{"compound": "brannerite-type MgV2O6", "method": "DFT-r2SCAN", "cell volume per atom [Å³ per atom]": 11, "experiment": "volume 11.28 Å³/atom (diffraction)"}